When ordered YGa1.5Al0.5N3 (Cm) is calculated with AM05, the average electron effective mass is 0.29 m_0.
When ordered CsAuI1.5Cl1.5 (Fmm2) is calculated with GGA-PBE (remark: doubtful), the reciprocal of the direction-averaged inverse hole effective mass is 1.316 m_0.
We ran SevenNet-l3i5 (machine-learned potential) on ordered Sn0.5GeSi1.5N4 (C2) and found that its Debye temperature from elastic wave velocities is 658.1 K.
When ordered In0.2Ga0.4Al0.4N (R3m) is calculated with r²SCAN, the mean atomic volume is 11.8 Å3/atom.
When MoRu (P-6m2) is calculated with vdW-DF-cx, the mean atomic volume is 14.5 Å3/atom.
When TaW7 (P2/m) is calculated with GFN1-xTB (tight binding), the mean atomic volume is 16.7 Å3/atom.
We ran PET-OMat-S (machine-learned potential) on Fe3Pt2Co3 (P-4m2) (+0.5% biaxial strain in the (001) plane) and found that its total energy per atom referenced to zero strain is 0.415 meV atom⁻¹ and its mean in-plane stress σ∥ (positive = tensile) is 1.042 GPa.
When Ba2Co3O5 (Immm) is calculated with PBE+U, the mean atomic volume is 14.3 Å3/atom.
We ran LDA on W4S7Te (P3m1) (remark: doubtful: the gap is so narrow that the bands may be inverted) and found that its average electron effective mass is 0.45 m_0.
We ran GFN1-xTB (tight binding) on Ga4P2AsSb (Cm) and found that its shear modulus (VRH average) is 31.62 GPa, its Young's modulus (Voigt–Reuss–Hill average) is 81.15 GPa, its Poisson's ratio from the Hill-averaged bulk and shear moduli is 0.283, its estimated Vickers hardness (empirical correlation) is 4.774 GPa, its polycrystalline longitudinal sound velocity is 4.770 km/s and its speed of sound (shear waves, polycrystal) is 2.623 km/s.
When Li2TiWO6 (R3) (uniaxially strained by +1.2% along [0001]) is calculated with GGA-PBE, the calculated Eg^dir is 3.000 eV.
We ran SevenNet-0 (machine-learned potential) on Cu and found that its bulk modulus B is 143 GPa. Measurements on it find a bulk modulus of 137.8 GPa.
When CuInGeSe4 (I-4) ((001)-plane biaxial strain: -2%) is calculated with GGA-PBEsol, the calculated Eg^dir is 0.492 eV.
When normal spinel CoGa2O4 (lattice fixed to that of MnGa2O4) is calculated with vdW-DF-cx, the reciprocal of the direction-averaged inverse hole effective mass is 3.285 m_0 and the largest atomic spin magnetic moment is 2.574 Bohr magnetons.
We ran PET-OMat-S (machine-learned potential) on HfTiNbN3 (P-3m1) (uniaxially strained by +1.5% along [0001]) and found that its mean atomic volume is 10.8 Å3/atom.
We ran r²SCAN on ordered Ta0.75Nb0.25C (Pm-3m) and found that its bulk modulus B is 328 GPa.
We ran rev-vdW-DF2 on ordered Sn0.75Ge0.25O (C2/m) (under 6 GPa pressure) and found that its calculated Eg^dir is 1.679 eV.
We ran r²SCAN on Au and found that its mean atomic volume is 17.8 Å3/atom. When it is measured, the volume is 16.88 Å³/atom (293 K, diffraction).
We ran GW (G₀W₀@PBEsol) on ordered Sc0.5Al0.5N (P3m1) (under 16 GPa pressure) and found that its calculated Eg^dir is 3.202 eV.
We ran r²SCAN on ordered CuIn0.5Al0.5O2 (C2/m) ((001)-plane biaxial strain: +0.5%) and found that its mean atomic volume is 11.8 Å3/atom.
When NbTi3Si4 (Pmmm) ((001)-plane biaxial strain: -2.4%) is calculated with PET-OMat-S (machine-learned potential), the total energy per atom referenced to zero strain is 11.33 meV atom⁻¹ and the mean in-plane stress σ∥ (positive = tensile) is -5.013 GPa.
We ran RPBE on Sr2NiMoO6 (Fm-3m) and found that its largest atomic spin magnetic moment is 1.591 Bohr magnetons. Measurements on Sr2NiMoO6 (I4/m) find an ordered moment of 1.88 μB (for Ni, at 20 K, by neutron diffraction, on a powder).
When WReSe2Te2 (P-6m2) is calculated with PBE+D3(BJ), the mean atomic volume is 22.3 Å3/atom.
When Pb4C3Ge (P-4m2) is calculated with r²SCAN, the lattice parameter a is 3.877 Å, the unit-cell parameter c is 11.62 Å, the ρ is 8.917 g/cm3, the average nearest-neighbor distance is 2.380 Å, the distance from germanium to the closest atom in its first coordination shell is 2.710 Å and the first-shell Ge bond distance (max.) is 2.710 Å.
When Cs4LiFeBr8 (P4/mmm) is calculated with GGA-PBEsol, the net magnetization is 0.20 Bohr magnetons per atom.
When nantokite (CuCl) (uniaxially strained by +4.5% along [110]) is calculated with GGA-PBEsol, the mean atomic volume is 18.7 Å3/atom. In the lab, unstrained CuCl (F-43m) shows a volume of 19.90 Å³/atom (diffraction).
When ordered In0.5Ga0.5Sb (P3m1) is calculated with LDA, the mean atomic volume is 30.8 Å3/atom.
When CoPd3GeSi3 (Pm) ((001)-plane biaxial strain: -1%) is calculated with LDA, the mean atomic volume is 13.7 Å3/atom.
We ran MACE-MPA-0 (machine-learned potential) on ordered Ga0.75Al0.25N (Amm2) (uniaxially strained by -1% along [010]) and found that its mean atomic volume is 11.4 Å3/atom.
When BaLa3P3S (P-6m2) is calculated with PET-OMat-S (machine-learned potential), the heat of formation is -1.43 eV/atom.
When Ba2SrTi3O9 (Cmmm) is calculated with CHGNet 0.3.0 (machine-learned potential), the mean atomic volume is 12.8 Å3/atom.
When marcasite-type OsSb2 (uniaxially strained by +1% along [100]) is calculated with r²SCAN, the minimum optical phonon frequency ω_min at the Γ point (imaginary modes negative) is 97.91 cm^-1.